Calculated properties

Task: estimate the mBJ result for ZnN6 (C2) (biaxial ε_∥ = -1%, (001) plane).
Answer: theoretical band gap 4.78 eV

Q: What does DFT (PBEsol) give for B4PAsBiSb (Pm)?
A: The volume is 15.7 Å³ per atom.

Q: What does r2SCAN+SOC give for Ta6IrRh (Pm-3)?
A: The density of states within about 0.2 eV of the Fermi level is 0.392 states/eV per atom.

Q: What does r2SCAN+rVV10 give for SiBi4Te7 (P-3m1) (+1.5% biaxial (0001) strain at constant perpendicular cell length)?
A: The mean distance to the nearest neighbour is 3.067 Å, the shortest distance from Bi to its first shell of neighbours is 3.071 Å and the longest distance from Bi to its first shell of neighbours is 3.291 Å.

Q: What does HSE06 hybrid DFT give for MnPd8 (I4/mmm) (ferromagnetic)?
A: The magnetic moment is 0.81 μB per atom.

Q: What does PBEsol+DMFT give for Sc2Ni2Se7 (Fd-3m)?
A: The largest lasting moment of a d shell in the paramagnet is 0.087 μB, the largest instantaneous moment of a d shell is 0.939 μB and the mass enhancement of the quasiparticles is 1.099.

Measurements on Ba6Ni5O15 (R32) find a = 9.889, c = 12.867 Å (single crystal, single-crystal X-ray diffraction).
Task: estimate the r2SCAN meta-GGA result for Ba6Ni5O15 (R32).
Answer: lattice constant a 9.929 Å, lattice constant c 12.74 Å, density 6.218 g/cm³, mean distance to the nearest neighbour 2.037 Å, shortest distance from Ni to its first shell of neighbours 1.836 Å and longest distance from Ni to its first shell of neighbours 2.150 Å

Q: What does HSE03 give for ordered In0.5Ga0.25Al0.25P (R3m)?
A: The theoretical smallest direct gap is 1.525 eV.

Task: estimate the r2SCAN meta-GGA result for MoPtGe (Pnma).
Answer: volume 15.2 Å³ per atom

Task: estimate the mBJ result for C10H22MnN4O16P4 (P-1) (5 GPa).
Answer: largest spin moment on one atom 4.580 μB

Task: estimate the rVV10 result for litharge (PbO) (uniaxial strain ∥ [100]: -1%) (remark: doubtful).
Answer: hole mass (harmonic mean over directions) 2.360 m_e

Task: estimate the DFT-LDA result for IrRe3 (Pm-3m).
Answer: volume 14.2 Å³ per atom